compound, symmetry, system, functional, calculated band-gap energy [eV], observed
SiGe5N8, Pm, -0.75% uniaxial strain along [001], HSE06@PBE, 4.05, -
CdCl2, Pnnm, on the lattice of CaCl2, hybrid DFT (HSE06), 3.61, "unstrained CdCl2 (R-3m): band gap = 6.4 eV (single crystal, near-normal-incidence reflectance)"
Ba2LaNbO6, Fm-3m, on the lattice of Ba2YNbO6, DFT-PBE, 3.12, -
TaNbP2, Cm, -, r2SCAN+SOC, 0.00, -
TiHfGe2, Cmmm, under 5 GPa pressure, DFT-PBE, 0.00, -
Y4MnCuTi2O12, P-1, biaxially strained by -1.5% in the (001) plane, DFT-PBE, 0.00, -
zinc-blende CdS, F-43m, +1.5% biaxial strain in the (111) plane, PBEsol0, 2.57, "unstrained CdS (sphalerite, F-43m): band gap = 2.42 eV (298 K)"
Pt4S3Se5, P3m1, -, HSE03, 0.00, -
NaBiH6, R-3, biaxially strained by -0.75% in the (0001) plane, DFT (r2SCAN), 0.00, -
Fe2Ni, I4/mmm, biaxially strained by -1.6% in the (001) plane, DFT-PBE, 0.00, -
corundum-type In2O3, -, -, DFT-PBEsol, 0.90, "band gap = 3.0 eV (corundum type, approximate)"
Mg2InAl3O8, Cm, on the lattice of Cd2InAl3O8, HSE06@PBE, 4.09, -